formula	space group	system	theory	remark	result	measured
C10H14MgN4O8	P-1	at 2 GPa	DFT-LDA	-	theoretical smallest direct gap 2.918 eV	-
ICl3 (iodine trichloride)	P-1	-	rev-vdW-DF2	-	theoretical smallest direct gap 1.440 eV	-
Hf2ZrSnS8	P1	at 0.5 GPa	GW (G0W0 from r2SCAN)	-	theoretical smallest direct gap 1.728 eV	-
rutile tin dioxide	-	-	HSE06 hybrid DFT	doubtful: two programs disagree under PBEsol	theoretical smallest direct gap 2.904 eV	band gap 3.6 eV (300 K, optical)
Cu2CdSiS2Se2	C2	+1.5% shear strain between [100] and [010]	HSE06 hybrid DFT	-	theoretical smallest direct gap 1.882 eV; hole mass (harmonic mean over directions) 0.447 m_e; energy relative to the unstrained cell 0.574 meV/atom; shear stress 0.579 GPa	-
Ba5As2OTe	P4/mmm	-	HSE06 hybrid DFT	-	theoretical smallest direct gap 1.133 eV; shear modulus (Hill average) 21.27 GPa; Young's modulus (Hill average) 53.38 GPa; elastic constant C11 77.22 GPa; elastic constant C12 18.93 GPa; elastic constant C13 18.31 GPa	-
SiGeS4	I-4	-1% biaxial strain in the (100) plane	HSE06 hybrid DFT	-	theoretical smallest direct gap 3.897 eV; energy relative to the unstrained cell 1.176 meV/atom; mean in-plane stress, positive in tension -0.712 GPa	-
SrGeBr6	Fm-3m	-	HSE06 hybrid DFT	-	theoretical smallest direct gap 1.346 eV; shear modulus (Hill average) 5.82 GPa; Young's modulus (Hill average) 15.85 GPa; elastic constant C11 46.04 GPa; elastic constant C12 5.71 GPa; elastic constant C44 1.63 GPa	-
Ag3TaSSe3	R3m	+2% biaxial strain in the (11-20) plane, other dimensions held	r2SCAN meta-GGA	-	theoretical smallest direct gap 2.345 eV	-
zinc mercury selenide (Zn3Hg2Se5)	R3m	-	TASK	-	theoretical smallest direct gap 0.767 eV	-
strontium calcium fluoride (SrCaF4)	P4/mmm	-3% biaxial strain in the (001) plane	HSE06 hybrid DFT	-	theoretical smallest direct gap 9.217 eV; hole mass (harmonic mean over directions) 2.005 m_e; mean in-plane stress, positive in tension -5.072 GPa	-
S	C2/c	at 2 GPa	PBEsol0	-	theoretical smallest direct gap 3.873 eV	-
cadmium mercury zinc sulfide (CdHgZn2S4)	Pm	-	GW (G0W0 from PBEsol)	-	theoretical smallest direct gap 1.758 eV	-
strontium copper oxide (SrCu2O2)	I4_1/amd	-	GGA-PBEsol	-	theoretical smallest direct gap 1.758 eV	band gap 3.3 eV
strontium lead telluride (SrPb5Te6)	C2/m	-	HSE06 hybrid DFT	-	theoretical smallest direct gap 1.554 eV; hole mass (harmonic mean over directions) 0.213 m_e	-
mercury zinc telluride (HgZn6Te7)	R3m	-	GGA-PBEsol	-	theoretical smallest direct gap 0.484 eV	-
M-carbon (C)	C2/m	-	HSE06 hybrid DFT	-	theoretical smallest direct gap 5.658 eV	C (diamond, Fd-3m): smallest direct gap 7.4 eV (single crystal, 300 K, type IIa, optical)
Mg3S2Te	P-3m1	-	HSE06 hybrid DFT	-	theoretical smallest direct gap 1.772 eV	-
zinc tin oxide (ZnSn2O5)	C2/c	on the lattice of ZnGe2O5	HSE06 hybrid DFT	-	theoretical smallest direct gap 3.381 eV	-
scandium lutetium nitride (ScLu5N6)	C2/m	-	HSEsol	-	theoretical smallest direct gap 1.437 eV	-
Pb2AuCuS2F2	P-4m2	-	HSE06 hybrid DFT	-	theoretical smallest direct gap 2.216 eV; hole mass (harmonic mean over directions) 0.683 m_e	-
intermetallic Na2Li2CaBi2	R-3m	-	HSE06 hybrid DFT	-	theoretical smallest direct gap 0.891 eV; hole mass (harmonic mean over directions) 0.171 m_e	-
barium calcium sulfide (BaCa3S4)	Cmmm	on the lattice of SrCa3S4	HSE06 hybrid DFT	-	theoretical smallest direct gap 3.093 eV	-
zinc cadmium selenide (ZnCdSe2)	R3m	-	B3PW91	-	theoretical smallest direct gap 2.021 eV	ZnCdSe2 (alloy, F-43m): band gap 2.1 eV (experimental value quoted from Adachi's 2009 compilation)
LaH2Br	R-3m	-	HSE06+D3	-	theoretical smallest direct gap 3.549 eV	-
SiSn	P6_3mc	-	TASK	-	theoretical smallest direct gap 0.805 eV	-
indium gallium aluminum nitride (In2GaAl5N8)	Cm	-	GW (G0W0 from r2SCAN)	-	theoretical smallest direct gap 3.391 eV	-
cubic BaZrO3	Pm-3m	-3% biaxial strain in the (110) plane, other dimensions held	HSE06 hybrid DFT	-	theoretical smallest direct gap 4.920 eV; hole mass (harmonic mean over directions) 1.195 m_e	unstrained BaZrO3 (cubic perovskite, Pm-3m): smallest direct gap 4.89 eV (UV-visible transmittance)
CsHgNO3Cl2	P6_3/mmc	+1% biaxial strain in the (10-10) plane, other dimensions held	HSE12s	-	theoretical smallest direct gap 5.265 eV	unstrained CsHgNO3Cl2 (P63/mmc): band gap 3.1 eV
Mg2Cd2S3Se	Cmm2	-	GAM	-	theoretical smallest direct gap 1.955 eV	-
BaO (barium oxide)	P6_3mc	-	DD-RSH-CAM	-	theoretical smallest direct gap 4.953 eV	BaO (NaCl type, Fm-3m): smallest direct gap 3.98 eV (single crystal, 2 K, direct gap at X point)
K4Au2PBi	Amm2	-1% uniaxial strain along [100]	HSE06 hybrid DFT	-	theoretical smallest direct gap 1.577 eV; hole mass (harmonic mean over directions) 1.129 m_e; energy relative to the unstrained cell 0.129 meV/atom; uniaxial stress, positive in tension -0.101 GPa	-